Calculated properties

Ge2NiPd3Si2 (Pm), under biaxial strain of -1% in the (001) plane by MACE-MPA-0 (machine-learned potential) => volume per atom 14.7 Å^3/atom
C6Nb5V (R32), external pressure of 3 GPa by SevenNet-l3i5 (machine-learned potential) => volume per atom 11.4 Å^3/atom
PtSn4 (Ccce), under biaxial strain of -2.4% in the (001) plane by DFT (LDA) => volume per atom 22.1 Å^3/atom; vs experiment: unstrained PtSn4 (Ccce): volume = 23.39 Å³/atom (diffraction)
Co2IN (P3m1) by DFT-PBE (remark: doubtful) => volume per atom 15.7 Å^3/atom
titanium(IV) oxide (TiO2) (P3121), uniaxial [0001] strain of +1% by DFT-PBE => volume per atom 20.1 Å^3/atom; vs experiment: unstrained TiO2 (P42/mnm): volume = 10.39 Å³/atom (300 K, diffraction)
AsIn3PSb (P3m1) by DFT-PBE => volume per atom 31.2 Å^3/atom
wurtzite cadmium(II) selenide, under biaxial strain of +0.8% in the (11-20) plane by bond-order (force field) => volume per atom 27.9 Å^3/atom; vs experiment: unstrained CdSe (P63mc): volume = 28.05 Å³/atom (diffraction)
NbO4Sb (Pnna) by MACE-MPA-0+D3(BJ) (machine-learned potential) => volume per atom 14.1 Å^3/atom; vs experiment: NbO4Sb (Pna21): volume = 13.47 Å³/atom (diffraction)